Computed values

Within r2SCAN+rVV10, Rb3Tl4Br7 (space group Cmmm) is found to have a magnetic moment of 0.00 μB per atom.

LiGaAs4 (space group P2_1/c) was studied in r2SCAN+rVV10, where its formation energy equals -0.27 eV per atom.

Ca2YCu2Si2Se (space group R-3m) was studied in r2SCAN, where its magnetic moment equals 0.00 μB per atom.

Within Meep, on r2SCAN with the gap of HSE06, rutile titania (space group P4_2/mnm) is found to have an efficiency of a flat lens's zone at 633 nm of 62 %.

HgCdZnS3 (space group Imm2) (temperature: 300) was studied in Boltzmann equation in PET-MAD, on a structure that the potential relaxed and DFT didn't, where its share of the lattice thermal conductivity that is tunnelling between modes at 300 K by the Boltzmann equation in a learned potential equals 8.74 %, its share of the heat-carrying phonons' scattering that is by four-phonon collisions at 300 K by the Boltzmann equation in a learned potential equals 26.9 %, its free path beyond which half of the heat is carried at 300 K by the Boltzmann equation in a learned potential equals 7.5 nm, its lattice thermal conductivity along a at 300 K by the Boltzmann equation in a learned potential equals 1.78 W/(m K), its lattice thermal conductivity along b at 300 K by the Boltzmann equation in a learned potential equals 1.79 W/(m K) and its lattice thermal conductivity along c at 300 K by the Boltzmann equation in a learned potential equals 0.61 W/(m K).

LuCu (space group Cmcm) was studied in r2SCAN+rVV10, where its shear modulus equals 21 GPa and its Young's modulus equals 57 GPa.

Within r2SCAN+rVV10, rock-salt manganese monosulfide (remark: without LO-TO splitting) is found to have a highest zone-center phonon of 186 cm⁻¹. Experimentally, it has a highest zone-centre phonon of 185 cm⁻¹ (rock salt, infrared reflectance).

Within r2SCAN, SiPo2 (space group P2_1/c) is found to have a density of 6.74 g/cm³, an energy above competing phases of 114 meV/atom and a cohesive energy of 2.91 eV/atom.

NaInSnP2 (space group R3m) was studied in r2SCAN+rVV10, where its formation energy equals -0.36 eV per atom.

HgTaS2 (space group P-6m2) was studied in r2SCAN+rVV10, where its calculated band gap equals 0.00 eV.

Within r2SCAN+U, Na8SrCaFe6(PO4)8 (space group P-1) (remark: without LO-TO splitting) is found to have a highest zone-center phonon of 1160 cm⁻¹.

Within r2SCAN, quasi-harmonic to first order, antiperovskite Co3SnC is found to have a mean linear thermal expansion at 300 K by r2SCAN of 10.3 10⁻⁶/K, a mean linear thermal expansion from 300 to 1000 K by r2SCAN of 11.3 10⁻⁶/K, a mean Grüneisen parameter at 300 K by r2SCAN of 2.05 and a thermal pressure coefficient at 300 K by r2SCAN of 6.51 MPa/K.

Within the Boltzmann equation for a metal (on r2SCAN's electron-phonon coupling, with PBEsol's spin-orbit correction), Hf2CN (space group I41/amd) (spin-orbit: if heavy) is found to have a phonon-limited resistivity at 300 K of 12.02 μΩ cm, a phonon-limited resistivity at 300 K along the best direction in r2SCAN, with any correction for spin-orbit coupling of 10.54 μΩ cm, a ratio of the highest to the lowest resistivity by direction in r2SCAN, with any correction for spin-orbit coupling of 1.58, a mean free path of electrons at 300 K in r2SCAN, with any correction for spin-orbit coupling of 10.4 nm, a Drude lifetime of the electrons at 300 K in r2SCAN, with any correction for spin-orbit coupling of 10.4 fs and a resistivity at 300 K of a square wire 8 nm wide in r2SCAN, with any correction for spin-orbit coupling of 18.9 μΩ cm.

Within r2SCAN+rVV10, the (210) surface of TlNbI3Br2Cl (space group P1) is found to have a surface energy of 0.16 J/m².

Within HSE06, NaSrLaZn3O6 (space group Pna2_1) is found to have a calculated least direct gap of 3.71 eV.

Li6SnGeSb6Te14 (space group R3) (temperature: 600, bands: hse06, carriers: electrons, doping: 19) was studied in AMSET without the carriers' screening of phonons (r2SCAN's bands fitted to HSE06's, with spin-orbit coupling), where its mobility of electrons at 600 K by AMSET equals 31 cm²/(V s), its mobility of electrons at 600 K by AMSET along the second-best axis equals 24 cm²/(V s), its share of polar phonons in the pure crystal's scattering of electrons at 600 K equals 88 %, its rate at which polar phonons scatter electrons in the pure crystal at 600 K equals 131.7 per ps, its mobility with 10¹⁹ electrons per cm³ at 600 K by AMSET equals 30 cm²/(V s) and its conductivity with 10¹⁹ electrons per cm³ at 600 K by AMSET equals 49 S/cm.